crystal	symmetry	system	lab value	functional	result
Ag1 Cs2 Nb1 Se4	No. 70	-	volume 34.89 Å³/atom (diffraction)	r2SCAN+rVV10	average volume per atom 34.2 A^3/atom
SrRuSn4	I4/mcm	-	-	r2SCAN	formation energy from the elements -0.30 eV/atom
elpasolite-type K2NaGaF6	Fm-3m	-	-	HSE06	total magnetic moment per atom 0.00 Bohr magnetons per atom
Mn2 O5 Sr2	No. 55	-	-	HSE06	decrease in HSE06 Eg on switching to the FM configuration 1.62 eV; HSE06 energy gap of the FM spin configuration 1.54 eV
Fe1 K2 Mn2 S4	No. 21	-	-	PBE	site magnetic moment (max.) 3.52 μ_B; saturation magnetisation μ_0M_s 0.00 T
Br1 Ge1 N1	No. 4	-	-	r2SCAN+rVV10	formation energy from the elements -0.38 eV/atom
Cu1 Rb1 S2 Zn1	No. 119	-	-	r2SCAN	total magnetic moment per atom 0.00 Bohr magnetons per atom
Li1 Mn1 Na1 O2	No. 115	element: Mn	-	PBEsol+U+V (U and V by linear response)	maximum atomic moment m_max within PBEsol+U+V 3.92 μ_B
ReRu4B5	Amm2	-	-	r2SCAN	formation energy from the elements -0.32 eV/atom
Cr3 Cu4 Fe1 O8	No. 166	-	-	r2SCAN+U	calculated energy gap 1.40 eV
O6 Pa1 Ra2 Ti1	No. 225	-	-	r2SCAN	site magnetic moment (max.) 0.62 μ_B; saturation magnetisation μ_0M_s 0.00 T; E(lowest non-FM order) − E(FM) -13 meV per magnetic atom
BiCuSCl2	Cmcm	-	volume 21.81 Å³/atom (diffraction)	HSE06+D3	average volume per atom 20.9 A^3/atom
F2 Ra2 Te1	No. 139	-	-	r2SCANh	calculated smallest direct gap 3.46 eV; density ρ 7.04 g/cc; energy relative to competing phases -12 meV atom⁻¹
NaVSi2O6	C2/c	u: 4.4, double counting: following, kelvin: 600	-	PBEsol+DMFT at 600 K with U = 4.4 eV, paramagnetic	energy gap from paramagnetic DMFT 1.1 eV; DMFT long-time local moment along one axis in the paramagnetic state, maximum over sites 2.0 μ_B; maximum root-mean-square z component of the instantaneous local moment in DMFT 2.15 μ_B
Ba1 Cu1 Mn2 O6	No. 12	-	-	PBE	density ρ 4.81 g/cc; energy relative to competing phases 36 meV atom⁻¹; E_coh 4.95 eV/atom
BeHfF6	Fm-3m	-	-	PBE0	total magnetic moment per atom 0.00 Bohr magnetons per atom